Simulation summary

When CdGeTe₄Tl₂ [#121] is calculated with DFT-r2SCAN, the bulk modulus is 23 GPa.
When zinc-blende ZnS [F-43m] (temperature: 300) is calculated with Boltzmann equation in PET-MAD, on a structure that the potential relaxed and DFT didn't, the share of the lattice thermal conductivity that is tunnelling between modes at 300 K by the Boltzmann equation in a learned potential is 1.21 %, the share of the heat-carrying phonons' scattering that is by four-phonon collisions at 300 K by the Boltzmann equation in a learned potential is 24.1 %, the free path beyond which half of the heat is carried at 300 K by the Boltzmann equation in a learned potential is 399.0 nm, the lattice thermal conductivity along a at 300 K by the Boltzmann equation in a learned potential is 43.85 W/(m K), the lattice thermal conductivity along b at 300 K by the Boltzmann equation in a learned potential is 43.85 W/(m K) and the lattice thermal conductivity along c at 300 K by the Boltzmann equation in a learned potential is 43.85 W/(m K). As measured, ZnS (F-43m) has a thermal conductivity of 26.4 W/(m K) (zincblende, 273 K, natural mineral) and a thermal conductivity of 27 W/(m K) (300 K).
When BeHg₃Se₄ [#121] is calculated with DFT-HSE06, the calculated band gap is 0.80 eV.
We ran DFT-r2SCAN on the GeNdSc(001) surface [#139] and found that its surface energy is 0.76 J/m².
When BaMg2(PO4)2 [R-3] (temperature: 300) is calculated with DFT-HSE06, the lattice thermal conductivity in its best direction at 300 K by the Boltzmann equation in HSE06 is 4.38 W/(m K), the mean lattice thermal conductivity with one isotope of each element at 300 K by the Boltzmann equation in HSE06 is 3.53 W/(m K), the share of the heat-carrying phonons' scattering that is by four-phonon collisions at 300 K by the Boltzmann equation in HSE06 is 10.4 %, the free path beyond which half of the heat is carried at 300 K by the Boltzmann equation in HSE06 is 6.0 nm, the lattice thermal conductivity along a at 300 K by the Boltzmann equation in HSE06 is 4.38 W/(m K) and the lattice thermal conductivity along b at 300 K by the Boltzmann equation in HSE06 is 4.38 W/(m K).
When Ag2HgSiO4 [Fmm2] is calculated with DFT-r2SCAN, the density is 7.34 g/cm³, the energy above competing phases is 85 meV/atom and the states at Fermi level is 0.02 per eV per atom.
We ran DFT-HSE06 on MgO₅Sn₂ [#63] and found that its highest vibration at Γ, without the longitudinal shift, in HSE06 is 762 cm⁻¹, its strength of the strongest infrared line in HSE06 is 1022 km/mol per formula unit, its strength per volume of all the infrared lines in HSE06 is 52.26 km/mol per Å³ and its share of the strongest infrared line in the strength of all, in HSE06 is 19 %.
We ran DFT-r2SCAN on Mo₄N₃ [#139] and found that its magnetic moment is 0.00 μB per atom.
We ran Boltzmann equation in r2SCAN on PrVO4 [P21/c] and found that its share of the lattice thermal conductivity that is tunnelling between modes at 300 K by the Boltzmann equation in r2SCAN is 17.66 %, its ratio of the best direction's lattice thermal conductivity to the worst's at 300 K by the Boltzmann equation in r2SCAN is 1.29, its lattice thermal conductivity in its worst direction at 300 K by the Boltzmann equation in r2SCAN is 2.09 W/(m K), its mean width of the phonons, as a share of their frequency, at 300 K by the Boltzmann equation in r2SCAN is 2.97 % and its mean lattice thermal conductivity in r2SCAN at 300 K is 2.39 W/(m K).
When Cu₄InLu [#216] is calculated with DFT-r2SCAN, the volume is 14.9 Å³ per atom.
We ran DFT-r2SCAN on the OSnTi₃(310) surface [#221] and found that its surface energy is 1.41 J/m².
We ran Boltzmann equation in r2SCAN on O₄VY [#141] and found that its share of the lattice thermal conductivity that is tunnelling between modes at 600 K by the Boltzmann equation in r2SCAN is 13.65 %, its ratio of the best direction's lattice thermal conductivity to the worst's at 600 K by the Boltzmann equation in r2SCAN is 1.38, its lattice thermal conductivity in its worst direction at 600 K by the Boltzmann equation in r2SCAN is 3.97 W/(m K), its mean width of the phonons, as a share of their frequency, at 600 K by the Boltzmann equation in r2SCAN is 4.21 % and its mean lattice thermal conductivity in r2SCAN at 600 K is 4.48 W/(m K).
When B₃LiN₆Sr₄ [#229] is calculated with r2SCAN+rVV10, the shear modulus is 44 GPa and the Young's modulus is 112 GPa.
When Mg₄Zr₃ [#166] is calculated with DFT-r2SCAN, the ratio of the second-greatest to the greatest of the three principal plasma energies is 1, the share of sunlight that a flat surface absorbs is 27 %, the transmittance of daylight through a film 10 nm thick is 21 %, the plasmonic quality −ε1/ε2 at 633 nm is 0.79, the reflectance at 633 nm is 74 % and the contrast of the reflectance between polarisations at 633 nm is 4 points.
We ran DFT-r2SCAN on Al4GeO8 [C2/m] and found that its lattice thermal conductivity along a at 300 K by the Boltzmann equation in r2SCAN is 16.35 W/(m K), its lattice thermal conductivity along b at 300 K by the Boltzmann equation in r2SCAN is 41.34 W/(m K), its lattice thermal conductivity along c at 300 K by the Boltzmann equation in r2SCAN is 20.21 W/(m K), its free path beyond which half of the heat is carried at 300 K by the Boltzmann equation in r2SCAN is 51.2 nm, its mean lattice thermal conductivity with one isotope of each element at 300 K by the Boltzmann equation in r2SCAN is 27.34 W/(m K) and its share of the heat-carrying phonons' scattering that is by four-phonon collisions at 300 K by the Boltzmann equation in r2SCAN is 2.7 %.
We ran r2SCAN+rVV10 on the ordered Sr₀.₇₅Ca₀.₂₅TiO₃(11-3) surface [#5] and found that its surface energy is 1.44 J/m².